Simulation summary

CoLiBr4 (space group I-4, no. 82); PBEsol; polycrystalline longitudinal elastic wave velocity v_l: 1.851 km s⁻¹; transverse acoustic velocity v_T in polycrystalline form: 1.004 km s⁻¹; Debye temperature from elastic constants: 109.0 K
ZrTlLiF6 (space group P312, no. 149); r2SCAN; electron effective mass m*: 1.20 mₑ
RbNaMg2P2 (space group P4mm); TPSS; formation enthalpy: -0.7 eV atom⁻¹
MgHgSe2 (space group I-42d), +1% uniaxial strain along [001]; HSE06; minimum optical phonon frequency ω_min at the Γ point (imaginary modes negative): 32.68 cm-1
TiPd2 (space group I4/mmm), +3% uniaxial strain along [100]; PBEsol (remark: without LO-TO splitting); top zone-centre optical mode: 213 cm-1
ordered MgS0.25Te0.75 (space group Cm, no. 8); HSE06; calculated min. direct gap: 2.789 eV; reciprocal of the direction-averaged inverse hole effective mass: 0.469 mₑ
Zn4Ag2Au4SrBa (space group C2/m, no. 12); HISS; density of states N(E) averaged over approximately E_F ± 0.4 eV: 0.302 states/eV per atom
LiNaSO4 (space group I-4); PBEsol; K_0: 37 GPa
calcium iodide (space group P-62m, no. 189); DD-RSH-CAM+SOC; calculated min. direct gap: 4.410 eV
Ni3AuIn4 (space group Im-3m); HSE06; calculated energy band gap: 0.0 eV
Al4InN2As3 (space group R3m, no. 160), constrained to the InGa4N2As3 lattice; LDA; density of states N(E) averaged over approximately E_F ± 0.2 eV: 0.072 states/eV per atom
ZnAu3Sc2Mg2 (space group P-4m2, no. 115); PET-OMat-S (machine-learned potential); K_0: 89 GPa
BiSBr (space group P21/m), +0.8% biaxial strain in the (100) plane; GW (G0W0 from PBE); calculated min. direct gap: 2.666 eV; vs experiment: BiSBr (Pnma): smallest direct gap 2.03 eV (film, photothermal deflection spectroscopy)
MgFe2Y3 (space group P4/mmm, no. 123); PBEsol; density of states N(E) averaged over approximately E_F ± 0.2 eV: 1.487 states/eV per atom; DOS spin polarization near E_F: -53.80 %; Hill shear modulus: 23.24 GPa; Young's modulus E in the Hill approximation: 60.90 GPa; second-order elastic constant C11: 91.93 GPa; second-order elastic constant C12: 40.30 GPa
Rh4TiZrHf6 (space group I4mm, no. 107); r2SCAN; formation enthalpy: -0.6 eV atom⁻¹
NiNb2 (space group I4/mcm, no. 140), biaxially strained by +1.6% in the (100) plane; MACE-MPA-0 (machine-learned potential); E_strain: 4.768 meV atom⁻¹; average in-plane normal stress (+ tensile, − compressive): 2.892 GPa
MoSiN2 (space group P3m1, no. 156); PET-MAD-S 1.6 (machine-learned potential); average volume per atom: 10 Å³/atom
B4P2AsSb (space group P-4m2, no. 115); PET-OMat-S (machine-learned potential) (remark: without LO-TO splitting); top zone-centre optical mode: 729 cm-1
CdInNO (space group Pmc21); SevenNet-l3i5 (machine-learned potential); formation enthalpy: -0.5 eV atom⁻¹
Au5IrCr2 (space group I4/mmm, no. 139); r2SCAN; average volume per atom: 16 Å³/atom
Ti2TaC2N (space group P3m1, no. 156); PBEsol; second-order elastic constant C33: 515.7 GPa; second-order elastic constant C44: 216.5 GPa; polarization-averaged intraband plasma energy: 5.717 eV; ω_p (basal plane): 6.020 eV; c-axis Drude plasma frequency: 5.056 eV; direction-averaged resistivity scaling figure of merit (ρ_0λ): 9.803 10⁻¹⁶ Ω m²
NbLaBa2O6 (space group I4/m, no. 87), uniaxial [100] strain of -1.6%; HSE06; calculated min. direct gap: 4.717 eV; E_strain: 1.677 meV atom⁻¹; stress along the uniaxial loading direction (positive for tension): -2.091 GPa
ThLi2K2O4 (space group C2/m, no. 12), biaxially strained by -0.75% in the (001) plane; r2SCAN; ε(0): 10
hafnium trisulfide (space group P2_1/m, no. 11), uniaxial [100] strain of +1%; rVV10; average volume per atom: 21 Å³/atom
ordered Si0.5Ge0.5Cl2 (space group Pmn2_1, no. 31); HISS; calculated energy band gap: 3.2 eV
AgCuSr2F8 (space group Fmmm, no. 69); LDA; magnetization M: 0.1 μ_B/atom
Si (space group C2/m), +1% uniaxial strain along [100]; HSE06; calculated min. direct gap: 1.184 eV; vs experiment: unstrained Si (diamond, Fd-3m): smallest direct gap 3.4 eV (approximate)
WZnAl2 (space group I-4m2), at 5 GPa; r2SCAN; average volume per atom: 14 Å³/atom
alpha-VIr (space group Cmmm); PET-OMat-S (machine-learned potential); average volume per atom: 14 Å³/atom; vs experiment: volume 13.67 Å³/atom (diffraction)
CdAuNiSr (space group R3m, no. 160), biaxially strained by +3% in the (11-20) plane; r2SCAN; density of states N(E) averaged over approximately E_F ± 0.2 eV: 0.433 states/eV per atom; average v_F: 5.547 10⁵ m/s; average in-plane normal stress (+ tensile, − compressive): 1.925 GPa
Au2Hf (space group I4/mmm, no. 139); rev-vdW-DF2; average volume per atom: 18 Å³/atom
YPtAg (space group Cmcm); vdW-DF3-opt2; density of states N(E) averaged over approximately E_F ± 0.2 eV: 0.426 states/eV per atom